Calculated properties

GGA-PBE predicts that In3Al2BN6 in P31m has a directionally averaged hole effective mass (harmonic mean) of 0.359 m₀, a Hill shear modulus of 72.71 GPa, an E_VRH of 189.2 GPa, a Γ-point frequency of the computational cell's topmost phonon branch of 892.8 cm-1, an isotropic Poisson ratio (VRH) of 0.301 and a longitudinal sound velocity vl (polycrystalline) of 6.787 km s⁻¹.
PET-OMat-S (machine-learned potential) predicts that the (100) surface of ε-dititanium nitride (slab thickness = 19.8 Å) has an E_surf of 2.6 J/m².
PBE+D3 predicts that a N-for-O substitution in HAlO2 in Pa-3 (site fraction 1/16) has a total spin magnetic moment of the cell of 1 μ_B and a largest atomic spin magnetic moment of 0.840 μ_B.
PBE+D3(BJ) gives Sb substituting for S in demicheleite-(Cl) (BiSCl) in Pnma (1 in 8) a substitutional energy of 2.3 eV.
r²SCAN gives a 2D form of α-tin monosulfide in Pnma (1-layer slab) an ionization potential of 4.8 eV. In the lab, SnS (Pnma) shows an ionisation energy of 4.71 eV (single crystal, 300 K, XPS).
HSE06@PBE predicts that the (11-20) surface of In2AlAs3 in P3m1 (slab thickness = 8.4 Å) has a theoretical minimum direct band gap of 1.745 eV.
DFT-LDA predicts that the (110) surface of rock salt strontium sulfide (slab thickness = 12.8 Å) has an electron affinity χ of 1.9 eV.
PET-OMat-S (machine-learned potential) predicts that CdHg4S5 in Imm2 has an average volume per atom of 27 A^3/atom.
MEAM (force field) predicts that fcc palladium has a Hill shear modulus of 49.76 GPa, an E_VRH of 137.6 GPa, a c11 of 234.7 GPa, a c12 of 176.8 GPa, a c44 of 71.53 GPa and an isotropic Poisson ratio (VRH) of 0.383. In experiments on it, the shear modulus is 44.1 GPa (polycrystal, 293 K), the Young's modulus is 123 GPa (fcc), the C11 is 234.1 GPa (0 K, low-temperature limit), the C12 is 171 GPa (fcc, single crystal), the C44 is 71.7 GPa (fcc, 298 K) and the Poisson's ratio is 0.372.
rSCAN predicts that ScIn3Al2N6 in Cm has a theoretical bandgap energy of 1.7 eV.
PBE+D3(BJ) predicts that a neutral vacancy on the Se sublattice (site 2 of 3) in Sn4S5Se3 in Pm (calculated in a cell of 24 atoms) has a theoretical occupied-unoccupied gap of 0.144 eV.
GGA-PBE predicts that the (11-20) surface of ScInN2 in R-3m (6.6 Å film) has an E_surf of 1.8 J/m².
BLYP predicts that Sn2PbSi3Ge6 in Cm (remark: doubtful: it includes the strain energy of another functional's geometry) has a ΔHf of 0.2 eV atom⁻¹.
DFT-LDA predicts that a 2D form of Al3GaTe4 has an ionization potential of 5.0 eV.
RPBE predicts that the (10-10) surface of wurtzite GaN in P63mc (5.5 Å film) (remark: doubtful: it includes the strain energy of another functional's geometry) has an E_surf of 1.6 J/m².
HSE06@PBE predicts that a neutral vacancy on the Ge sublattice (site 1 of 2) in HfSnGe2Si2N8 in P1 (calculated in a cell of 28 atoms) has a theoretical width of the largest electronic gap close to EF of 1.051 eV, a theoretical occupied-unoccupied gap of 0.982 eV, a total spin magnetic moment of the cell of 2 μ_B and a largest atomic spin magnetic moment of 0.226 μ_B.
GGA-PBEsol gives P substituting for O (site 2 of 2) in Fe2TeO6 in P42/mnm (8.33% P) a lattice constant a of 4.652 Å, a unit-cell edge length c of 9.177 Å, an average of the 3 shortest interatomic distances from the doping site of 2.169 Å and a relative change in mean atomic volume of 12.02 %.
HSE06@PBE predicts that K2MoO4 (potassium molybdate) in C2/m has a theoretical bandgap energy of 6.1 eV.
PET-OMat-S (machine-learned potential) gives Fe2P-type CoNiP an average volume per atom of 11 A^3/atom.
PET-OMAD-S+D3(BJ) (machine-learned potential) predicts that In3Se2S in Cm has a Hill shear modulus of 18.49 GPa, an E_VRH of 46.99 GPa and an isotropic Poisson ratio (VRH) of 0.271.
PBE+D3(BJ) predicts that a sheet of Be2PI in R3m (2 layers) has a theoretical minimum direct band gap of 1.578 eV.
PBE+D3(BJ) predicts that a 2D form of In2TeSe in R3m (1-layer slab) has a cleavage energy Ecl of 0.3 J/m².
r2SCAN+D3(BJ) predicts that a Ta-for-Nb substitution (next to 3 S and 3 Se) in NbMoSSe3 in P3m1 (doped with 16.7% tantalum) has a lattice constant a of 3.345 Å, a unit-cell edge length c of 25.52 Å, an average of the 6 shortest interatomic distances from the doping site of 2.517 Å and a relative change in mean atomic volume of 0.018 %.
optB88-vdW predicts that the (100) surface of Cd4ZnS2Se3 in Imm2 (slab thickness = 6.2 Å) has a theoretical bandgap energy of 1.7 eV.
GGA-PBEsol predicts that a Fe-for-Ti substitution in HfTiH4 in R-3m (site fraction 1/4) (remark: doubtful: it includes the strain energy of another functional's geometry) has a substitutional energy of 2.2 eV.
PET-OMAD-S (machine-learned potential) predicts that fcc indium has an average volume per atom of 26 A^3/atom. Measurements on In (I4/mmm) find a volume of 25.49 Å³/atom (diffraction).
MACE-MPA-0 (machine-learned potential) predicts that BaScAlB2O7 in R3 has a Hill shear modulus of 17.41 GPa, an E_VRH of 48.62 GPa, a Γ-point frequency of the computational cell's topmost phonon branch of 1215 cm-1, an E_mix (ref. BaAl2B2O7 and BaSc2B2O7, both R32) of 8.956 meV atom⁻¹, an isotropic Poisson ratio (VRH) of 0.396 and a longitudinal sound velocity vl (polycrystalline) of 5.946 km s⁻¹.
MACE-MPA-0 (machine-learned potential) gives a neutral vacancy on the Se sublattice (site 1 of 2) in TiSnS2Se2 in P3m1 (24-atom simulation cell, with respect to the elemental phases) (remark: doubtful: it includes the strain energy of another functional's geometry) an E_form of 1.8 eV.
r²SCAN predicts that HfTiSi4 in F222 has a density of states within about 0.2 eV of the Fermi energy of 0.314 states/eV per atom.
GGA-PBEsol predicts that Co3Ni2Si10 in R-3m has a density of states within about 0.4 eV of the Fermi energy of 0.234 states/eV per atom.
PBE+D3(BJ) predicts that a neutral vacancy on the Cu sublattice in vulcanite (copper monotelluride) (calculated in a cell of 32 atoms) has a density of states within about 0.4 eV of the Fermi energy of 0.402 states/eV per atom.
GGA-PBE predicts that a (001) film of Fe (about 13 Å thick) has a work function of 3.9 eV.